monoclinic Zr-Pd-Zn compound Zr3Pd2Zn7 in C2/m, #12, Y_Zr defect (15-fold site), 1 in 9
functional: HSE06
density of states within about 0.4 eV of the Fermi level: 0.599 states/eV per atom

cubic In-Au compound InAu3 in Fm-3m, #225
functional: WC
density of states within about 0.4 eV of the Fermi level: 0.286 states/eV per atom

rhombohedral calcium nickel germanide (Ca3Ni7Ge2) in R-3m, #166
functional: MACE-MPA-0 (machine-learned potential)
volume: 15.5 Å³/atom

orthorhombic scandium iridium chromium oxide (Sc2IrCrO8) in Cmmm, #65, Ir_Sc^× defect, 24-atom cell, from the pure elements
functional: r2SCAN
formation energy: 6.25 eV

orthorhombic calcium copper oxide (CaCu2O3) in Pmmn, #59, Sc_Cu defect, 25% Sc
functional: r2SCAN
lattice constant a: 4.125 Å
lattice constant c: 3.499 Å
mean distance from the doped site to its 4 nearest neighbours: 2.064 Å
change in volume per atom: 3.570 %

rhombohedral indium gallium zinc oxide (InGaZnO4) in R3m, #160, vanadium atom occupying an In lattice site, 1 in 4
functional: DD-r2SCANH
remark: doubtful
computed widest gap near the Fermi level: 3.570 eV
experiment: undoped InGaZnO4 (R-3m): band gap 3.27 eV (powder, optical gap)

OsGa2 in Fddd, (001) surface, 4.3 Å film
functional: r2SCAN
mean distance to the nearest neighbour: 2.566 Å
distance between the film's outermost nuclei: 2.339 Å
shortest distance between two atoms: 2.566 Å

monoclinic InAl7P2As6 in Pm, #6
functional: r2SCAN
lattice constant a: 6.956 Å
lattice constant b: 4.018 Å
lattice constant c: 13.31 Å

orthorhombic yttrium gold silicide (Y3Au4Si4) in Immm, #71, Ag_Au defect (3-fold site), 25% Ag
functional: r2SCAN
lattice constant a: 4.117 Å
lattice constant b: 4.217 Å
lattice constant c: 25.00 Å
mean distance from the doped site to its 3 nearest neighbours: 2.419 Å
change in volume per atom: 0.377 %

CaSc4Ga5 in P4/mmm
functional: PBEsol
density of states within about 0.2 eV of the Fermi level: 0.509 states/eV per atom

Ti3Ni4As4 in I-42m, neutral Ti vacancy (site 2 of 2), 33-atom cell, from the pure elements
functional: PBEsol
formation energy: 3.62 eV

orthorhombic Ca-Y-Cu-Ga compound CaYCu2Ga4 in Amm2, #38, (110) slab, 7.1 Å film
functional: LDA
work function: 3.07 eV

tetragonal cobalt zirconium silicide (Co2ZrSi2) in I4/mmm, #139, Zn_Co defect, 1 in 10
functional: MACE-MPA-0 (machine-learned potential)
substitution energy: 1.39 eV

monoclinic CsCu3STe in Cm, #8
functional: PBEsol
volume: 29.5 Å³/atom

trigonal Ba2Zn2O2SeTe in P3m1, #156
functional: SevenNet-l3i5 (machine-learned potential)
remark: without LO-TO splitting
highest zone-center phonon: 512 cm-1

hexagonal KCdCO3F in P-6c2, #188, V_O^× defect, 42-atom cell, from the pure elements
functional: r2SCAN+rVV10
formation energy: 4.29 eV

orthorhombic strontium aluminum oxide (Sr2Al2O5) in Ima2, #46
functional: r2SCAN
remark: doubtful
hole mass (harmonic mean over directions): 1.436 m_e

monoclinic Pd-Ni compound Pd2Ni3 in Pm, #6
functional: PBEsol
density of states within about 0.4 eV of the Fermi level: 1.483 states/eV per atom
spin polarisation near the Fermi level: -60.61 %
largest spin moment on one atom: 0.788 μB

tetragonal Sr-Cu-Ga compound SrCu4Ga4 in I4/m, #87, (101) slab, 7.9 Å film
functional: BLYP
density of states within about 0.2 eV of the Fermi level: 0.417 states/eV per atom

triclinic In6CPN in P-1, #2
functional: HSE06
remark: doubtful: it includes the strain energy of another functional's geometry
formation energy: 0.41 eV/atom

cubic gadolinium tin oxide (Gd2Sn2O7) in Fd-3m, #227, Hf_Gd defect, 1 in 8
functional: HSE06
remark: doubtful
net spin moment of the cell: 49 μB
largest spin moment on one atom: 6.857 μB

PdNiAuIn2 in P3m1
functional: PBEsol
lowest optical phonon at the zone centre (negative if imaginary): 47.76 cm⁻¹

Pd3Au12In in P4/mmm, neutral Pd vacancy (site 1 of 2), 32-atom cell, from the pure elements
functional: r2SCAN
formation energy: 0.81 eV

cubic V in Im-3m, #229
functional: r2SCAN-L
density of states within about 0.4 eV of the Fermi level: 1.705 states/eV per atom